Calculated properties

compound; space group; case; functional; result; experiment
Dy3Ga5O12; Ia-3d; -; r2SCAN+D4; static dielectric constant 12.4; static permittivity = 12.36 (two-terminal capacitance at 1 MHz)
NaCl-type HfC; -; -; revTPSS; bulk modulus 249 GPa; bulk modulus = 242 GPa (room-temperature experiment of Brown et al. 1966)
Sr2SnS3F2; Pnma; on the r2SCAN structure; CAM-B3LYP; calculated smallest direct gap 6.03 eV; -
green phase BaGd2CuO5; -; -; r2SCAN+D4; V/N 14.0 Å³/atom; volume = 14.16 Å³/atom (diffraction)
Nd3Ni13B2; P6/mmm; -; rVV10; E_form -0.36 eV/atom; -
L12 FeNi3; Pm-3m; -; PBE+D3; cell length a 3.506 Å; a = 3.552 Å (ordered Cu3Au type)
SrGa2S4; Fddd; -; HSE06 hybrid DFT; "cell length a 12.261 Å; length of lattice vector b 20.629 Å; c 21.141 Å"; a = 12.222, b = 20.501, c = 20.843 Å (orthorhombic layered, single crystal, 293 K, Fddd setting, single-crystal XRD, on the paper's own axes)
ZnSe; -; -; vdW-DF3-opt2; cell length a 5.688 Å; a = 5.671 Å (300 K)
ErSi; Cmcm; -; MS2; "cell length a 4.204 Å; length of lattice vector b 10.322 Å; c 3.759 Å"; a = 4.195, b = 10.353, c = 3.779 Å (diffraction, on the paper's own axes)
hexagonal Laves phase ZrAl2; -; -; DFT (PBE); "cell length a 5.297 Å; c 8.762 Å"; a = 5.282, c = 8.748 Å (Zn2Mg type)
chalcopyrite CdGeP2; I-42d; -; vdW-DF2; "cell length a 5.967 Å; c 11.272 Å"; a = 5.741, c = 10.775 Å (chalcopyrite, 298 K)
Bi2CdS4; C2/m; -; RPBE; V/N 28.4 Å³/atom; -